Computed values

formula  symmetry  case  method  remark  result  lab value
Ba2AuSi  R3m, No. 160  -  r²SCAN  -  electron-phonon resistivity at 300 K 54.0 micro-ohm cm  -
Ba4SSe3  P4/mmm, No. 123  using the Sr4SSe3 cell parameters  HSE06  -  average nearest-neighbor distance ⟨dNN⟩ 3.085 Å; mean bond length between the Ba site and its 6 nearest neighbours 3.107 Å  -
WPt2  Immm, No. 71  external pressure of 4 GPa  r²SCAN  -  volume per atom 15.0 Å³ per atom  -
Pt2AgB  R3m, No. 160  -  vdW-DF3-opt2  -  density of states within about 0.2 eV of the Fermi energy 0.241 states/eV per atom; average band velocity magnitude at EF 6.910 10⁵ m/s  -
Ta3In  Pm-3n  -  MS-PBEl  -  volume per atom 18.4 Å³ per atom  -
In2Al2PBi3  R3m, No. 160  -  PBEsol  -  density of states within about 0.2 eV of the Fermi energy 0.126 states/eV per atom; Voigt–Reuss–Hill shear modulus 17.76 GPa; VRH Young's modulus 46.90 GPa; single-crystal elastic constant C11 67.36 GPa; single-crystal elastic constant C12 32.00 GPa; single-crystal elastic constant C13 27.68 GPa  -
CsInS2  C2/c, No. 15  using the CsGaS2 cell parameters  PBEsol  without LO-TO splitting  highest phonon wavenumber at q = 0 (without LO–TO splitting) 354 cm⁻¹  -
ZnSnSSe  R-3m, No. 166  -  PBEsol  -  single-crystal elastic constant C33 101.3 GPa; single-crystal elastic constant C44 28.86 GPa; ν_VRH 0.360; vL (polycrystal) 4.121 km s⁻¹; polycrystalline shear wave velocity 1.927 km s⁻¹; Debye characteristic temperature from elastic data 234.8 K  -
RbLiWO4  I-4, No. 82  uniaxial strain ε = -2.4% along [001]  LDA  -  theoretical bandgap energy 5.18 eV  -
SrCP2  R-3m, No. 166  -  r²SCAN  -  harmonic mean of the directional hole effective masses 0.300 m_0  -
Gd3RbTl2S6  C2/m, No. 12  -  r²SCAN  without LO-TO splitting  highest phonon wavenumber at q = 0 (without LO–TO splitting) 266 cm⁻¹  -
Ga3PAs2  I-4m2, No. 119  (001) in-plane biaxial strain of +2.4%, no out-of-plane cell relaxation  GFN1-xTB (tight binding)  -  ΔE vs. the undeformed cell 10.81 meV per atom; average in-plane normal stress (+ tensile, − compressive) 2.902 GPa  -
In3As2P  I-4m2, No. 119  -  PBEsol  -  single-crystal elastic constant C44 37.20 GPa; ν_VRH 0.295; Vickers hardness predicted by an empirical model 4.218 GPa; vL (polycrystal) 4.246 km s⁻¹; polycrystalline shear wave velocity 2.289 km s⁻¹; Debye characteristic temperature from elastic data 252.8 K  -
RuCuGa2  P4/mmm, No. 123  -  r²SCAN  -  lowest q = 0 optical phonon frequency ν_opt (minus sign if imaginary) 76.29 cm⁻¹  -
BePbCd2S4  I-42m, No. 121  -  PBEsol  doubtful: the cell is unstable against strain in DFT  single-crystal elastic constant C11 92.63 GPa; single-crystal elastic constant C12 57.47 GPa; single-crystal elastic constant C13 53.28 GPa; single-crystal elastic constant C33 49.40 GPa; single-crystal elastic constant C44 21.27 GPa  -
GaBP2  P3m1  +1% uniaxial strain along [1-100]  PET-OMAD-S (machine-learned potential)  -  volume per atom 15.6 Å³ per atom  -
K2CdSnS4  C2, No. 5  -  SevenNet-l3i5 (machine-learned potential)  -  lowest q = 0 optical phonon frequency ν_opt (minus sign if imaginary) 55.06 cm⁻¹  -
beryllium selenide (BeSe)  P4_2/mnm, No. 136  -  WC  -  volume per atom 17.8 Å³ per atom  -
V4C3  C2/m  -  PET-MAD-S 1.6 (machine-learned potential)  -  volume per atom 9.8 Å³ per atom  -
ZrPd2Au  I4/mmm, No. 139  external pressure of 20 GPa  OFR2  -  theoretical bandgap energy 0.00 eV  -
In2Al3Sb5  I-4m2, No. 119  -  r²SCAN  -  formation energy from the elements -0.24 eV atom⁻¹  -
MoPt2-type VPt2  Immm  +1% biaxial strain in the (001) plane  MEAM (force field)  -  volume per atom 14.5 Å³ per atom  unstrained VPt2 (Immm): volume 14.39 Å³/atom (diffraction)
KSnSe2S  P-1, No. 2  -  PET-OMat-S (machine-learned potential)  doubtful: it relaxed to a cell whose proportions differ from the given one's by over 8%  highest zone-center phonon frequency of the computed cell 416.8 cm⁻¹  -
BaIn2Se4  I422, No. 97  -  BEEF-vdW  -  theoretical bandgap energy 1.90 eV  BaIn2Se4 (Fddd): band gap 2.62 eV (single crystal, 11 K, optical energy gap)
Be2Zn2TeS3  Cm  -  PBEsol+D3(BJ)  doubtful: it includes the strain energy of another functional's geometry  formation energy from the elements -0.78 eV atom⁻¹  -
LaZrSi3  P6_3/mmc, No. 194  -  r²SCAN  -  ρ 4.921 g/cm3; average nearest-neighbor distance ⟨dNN⟩ 2.621 Å; cell length a 6.314 Å; c-axis length 6.145 Å; mean bond length between the Zr site and its 8 nearest neighbours 2.820 Å  -
Mg2YAg3  P4/mmm, No. 123  -  r2SCAN+SOC  -  density of states within about 0.2 eV of the Fermi energy 0.458 states/eV per atom  -
aluminum nitride (AlN)  -  +2.25% shear, axes [0001] and [1-100]  r²SCAN  -  ΔE vs. the undeformed cell 2.031 meV per atom; shear component of the stress tensor 2.788 GPa  -
B2Ga2Al3Sb7  R3m, No. 160  -  PET-OMat-S (machine-learned potential)  -  bulk elastic modulus 53 GPa  -
Ba4AuZn  P4/mmm, No. 123  -  optPBE-vdW  -  volume per atom 42.3 Å³ per atom  -
Pd10ZnIn  C2/m, No. 12  -  r²SCAN  -  ρ 11.39 g/cm3; average nearest-neighbor distance ⟨dNN⟩ 2.738 Å; cell length a 9.193 Å; unit-cell parameter b 8.320 Å; c-axis length 4.817 Å; conventional-cell β 99.94 °  -
TiRhIr2Al8  P4/mmm  -  PET-OMat-S (machine-learned potential)  -  formation energy from the elements -0.49 eV atom⁻¹  -